Simulation summary

Within r2SCAN+rVV10, TlGa₃Al₂As₆ (No. 156) is found to have a calculated band gap of 0.19 eV.
Zr₂CO (No. 166) was studied in HSE, where its heat of formation equals -1.91 eV/atom.
MgBeGe2P4 (I-4) (+1% biaxial strain in the (110) plane) was studied in GGA-PBEsol, where its lowest optical-branch frequency at the BZ center (negative for an imaginary mode) equals 111.2 1/cm.
Ag2CdSnS4 (Pm) was studied in DFT-LDA, where its lowest optical-branch frequency at the BZ center (negative for an imaginary mode) equals 24.25 1/cm.
Within WC, ordered Hg₀.₅Zn₀.₅Se₀.₅S₀.₅ (No. 9) (remark: doubtful: it includes the strain energy of another functional's geometry) is found to have a heat of formation of -0.47 eV/atom.
YTiB₄ (No. 71) was studied in GGA-PBEsol, where its calculated band gap equals 0.00 eV.
Within DFT-LDA, Ag₂Te (No. 19) (remark: doubtful: it includes the strain energy of another functional's geometry) is found to have a heat of formation of 0.04 eV/atom. Measurements on Ag2Te (monoclinic, P21/c) find a formation enthalpy of -36 kJ/mol (298 K).
Hf₂CN (No. 59) was studied in HSE, where its calculated band gap equals 0.00 eV.
TiV2C2 (R-3m) was studied in r²SCAN, where its cell volume per atom equals 10.6 Å³ per atom.
LaNiP (No. 109) was studied in MACE-MPA-0 (machine-learned potential), where its incompressibility equals 104 GPa.
Within PBE0, AlB₂P₂As (No. 44) is found to have a calculated min. direct gap of 1.783 eV.
CdHfN2 (R-3m) (+0.8% biaxial strain in the (0001) plane) was studied in r²SCAN (remark: without LO-TO splitting), where its highest optical phonon frequency at Γ equals 605 1/cm.
HgTl2PbCl4 (C2/m) was studied in DFT-LDA, where its directionally averaged hole effective mass (harmonic mean) equals 0.405 m_e.
Zr₅Ir (No. 65) was studied in PET-OMat-S (machine-learned potential), where its heat of formation equals -0.25 eV/atom.
CO2 (Pnma) (at 1 GPa) was studied in M06-2X, where its calculated min. direct gap equals 11.16 eV.
TaCu₂Al (No. 123) was studied in r²SCAN, where its heat of formation equals -0.04 eV/atom.
Within GGA-PBEsol, CsCP (No. 160) is found to have an incompressibility of 8 GPa.
Within AM05, Ca₂ZnTe₃ (No. 182) is found to have a highest Γ-point phonon frequency of the simulation cell of 249.8 1/cm.
AgCu2I4 (P-42m) (+1.2% biaxial strain in the (001) plane) was studied in r²SCAN, where its strain perpendicular to the (001) plane equals -1.743 %.
Within SOGGA, Cd2Zn3Te5 (I-4m2) is found to have a calculated min. direct gap of 0.967 eV. In experiments on Cd0.4Zn0.6Te (alloy, zinc blende, F-43m), the optical gap is 1.7 eV (film, direct; thermally evaporated, annealed at 400 C in Ar, UV-VIS-NIR spectroscopy).
Within GGA-PBEsol, ZnSbAs₂ (No. 8) is found to have a lowest optical-branch frequency at the BZ center (negative for an imaginary mode) of 52.27 1/cm, an electron-phonon coupling strength λ of 0.843 and an electron mean free path at 300 K of 5.156 nm.
Within rVV10, ZnWSe₄ (No. 15) (remark: without LO-TO splitting) is found to have a highest optical phonon frequency at Γ of 258 1/cm.
Nb2W3Mo4 (P-3m1) was studied in HSE, where its calculated band gap equals 0.00 eV.
Within AM05, YRh₂B₂ (No. 70) (remark: doubtful: it includes the strain energy of another functional's geometry) is found to have a heat of formation of -0.67 eV/atom.
In₂SbAlAs₄ (No. 160) was studied in PET-OMAD-S (machine-learned potential), where its lowest optical-branch frequency at the BZ center (negative for an imaginary mode) equals 33.40 1/cm.
Within DFT-LDA, Pb2SnS3 (P-3m1) is found to have a heat of formation of -0.58 eV/atom.
Within rVV10+SOC, HfWSe₂Te₂ (No. 187) is found to have a calculated band gap of 0.00 eV.
Within r²SCAN, AgZnVSO3 (P1) is found to have a low-frequency dielectric constant of 8.8.
Within HISS+SOC, In5P2As2Sb (Cm) (-0.8% uniaxial strain along [100]) is found to have a calculated band gap of 0.84 eV.
Within PET-MAD-S 1.6+D3(BJ) (machine-learned potential), Sr2PbO4-type Cd₂SnO₄ (ε_[001] = +0.75%, uniaxial) is found to have a direction-averaged lattice contribution to the thermal conductivity at 300 K of 7.229 W/m·K and an average lattice thermal conductivity of the isotopically pure crystal at 300 K of 7.317 W/m·K.
ordered PbSe₀.₅Te₀.₅ (No. 122) was studied in DD-RSH-CAM+SOC, where its calculated min. direct gap equals 0.854 eV. Experiment gives PbSe0.5Te0.5 (alloy, Fm-3m) a band gap of 0.3 eV (300 K, optical gap).
Within GFN1-xTB (tight binding), Mo2W2Se7S (Cm) (-1.5% uniaxial strain along [001]) (remark: doubtful: it relaxed to a cell whose proportions differ from the given one's by over 8%) is found to have a cell volume per atom of 18.8 Å³ per atom.